Computed values

Cd3TeS2 (Fdd2) was studied in hybrid DFT (HSE06), where its calculated Eg equals 1.67 eV.
Within DFT (r2SCAN), a neutral In vacancy in AgHg2InTe4 (I-42m) (In-rich) is found to have a defect formation energy of 2.82 eV.
Within DFT (r2SCAN), Mg3Al4Mo(HPO4)4(PO4)4·8H2O (P1) is found to have a total magnetic moment per atom of 0.05 μ_B/atom.
Within hybrid DFT (HSE06), Sc2In4O9 (P-3c1) is found to have a calculated smallest valence-to-conduction band separation at the same k-point of 4.14 eV.
Within hybrid DFT (HSE06), ZnGa8V7O24 (P-3m1) (remark: the magnetic order is undecided) is found to have a highest magnetic moment on any atom of 1.59 μ_B, a saturation magnetic polarisation Js of 0.37 T and a lowest energy among non-FM spin configurations, referenced to FM of 0.0 meV per magnetic atom.
Within r2SCAN+rVV10, In2Te (0001) (P-3m1) is found to have a work function Φ of 3.81 eV.
TbFeAl (211) (Amm2) was studied in DFT (r2SCAN), where its surface formation energy equals 1.42 J m-2.
Within DFT (r2SCAN), mackinawite (FeS) (P4/nmm) (no spin) is found to have a density of 4.39 g cm⁻³, a cohesive energy of 4.12 eV per atom and a total density of states (TDOS) at EF of 0.405 per eV per atom. When FeS (mackinawite, P4/nmm) is measured, the density is 4.3 g/cm³ (natural mineral, minor Ni, calculated from X-ray cell). When FeS (phase not stated) is measured, the cohesive energy is 792 kJ/mol, or 4.1 eV per atom (heats of formation).
La2MgNiO6 (R-3) was studied in HSE06 (on a learned potential's structures, which DFT didn't relax again where its forces were small, with any size correction from that potential's own relaxations, and in HSE06's lattice), where its Em (Cu_i, lowest-barrier path, HSE06) equals 0.775 eV.
Ag24OS7F8 (R3) (start: HSE06) was studied in GW (G₀W₀@HSE06), where its calculated Eg equals 1.39 eV.
Within r2SCAN+rVV10, TlCuSe2 (I-42d) is found to have a V/N of 25.2 Å³/atom. As measured, it has a volume of 24.81 Å³/atom (diffraction).
Ti5S2 (C2/c) was studied in DFT (r2SCAN), where its bulk elastic modulus equals 144 GPa.